At the WC level, Ba2MgAu (space group P3m1) (remark: doubtful) shows an average Fermi velocity of 2.610 10⁵ m/s.
According to r²SCAN, chalcopyrite zinc germanium arsenide (space group I-42d) has a volume per atom of 22.5 Å³/atom. As measured, it has a volume of 22.40 Å³/atom (diffraction).
According to r²SCAN, ZnGa2 (space group Fm-3m) has a formation energy from the elements of 0.04 eV/atom.
According to rigid-ion Morse (force field), rock-salt zinc oxide (under uniaxial strain of -1% in the [111] direction) has a volume per atom of 9.0 Å³/atom. In the lab, unstrained ZnO (P63mc) shows a volume of 11.90 Å³/atom (298 K, diffraction).
According to r²SCAN, ZnTlAlS4 (space group I-4) has a density ρ of 4.413 g/cm3, an average nearest-neighbor distance of 2.320 Å, a unit cell dimension a of 5.325 Å, a length of lattice vector c of 11.28 Å and an average distance from the Tl site to its 4 nearest neighbors of 2.546 Å.
According to MACE-MPA-0 (machine-learned potential), NaCd2GaO4 (space group I-42m) has a formation energy from the elements of -1.57 eV/atom.
At the HSE level, GaAlO2 (space group R-3m) (-2.4% uniaxial strain along [1-100]) (remark: without LO-TO splitting) shows a highest Γ-point phonon frequency of 739 cm^-1.
According to PBEsol+DMFT, LaFe2In2B (space group P4/mmm) has a largest long-lived d-shell local moment in the paramagnetic state of 0.820 Bohr magnetons, a largest unscreened (instantaneous) d-shell local moment of 1.915 Bohr magnetons and an effective mass enhancement of 2.002.
At the r2SCAN+D3(BJ) level, Ga2Sb2Te5Se (space group Cm) (remark: doubtful) shows a conduction-band effective mass of 0.31 m_e.
At the r2SCAN+rVV10 level, NiAgCu3 (space group Imm2) (-1.5% (001) biaxial strain) shows a calculated band gap E_g of 0.00 eV.
At the HSE level, SrBO3 (space group P1) shows a calculated band gap E_g of 5.64 eV.
At the rVV10 level, TaPt2S3Se3 (space group P3m1) (under uniaxial strain of -2.4% in the [1-100] direction) (remark: without LO-TO splitting) shows a highest Γ-point phonon frequency of 317 cm^-1.